Calculated properties

FePO4 (iron(III) phosphate) (C2); DFT-PBEsol; maximum atom-resolved spin moment: 3.924 Bohr magnetons; vs experiment: FePO4 (Pnma): ordered moment 4.15 μB (for Fe, at 2 K, by neutron diffraction, on a powder)
TaCrMg2N4 (P2/m), +1.5% uniaxial strain along [100]; hybrid DFT (HSE06); maximum atom-resolved spin moment: 2.806 Bohr magnetons; strain-induced change in total energy: 2.878 meV atom⁻¹; σ_uniaxial (tensile > 0): 6.347 GPa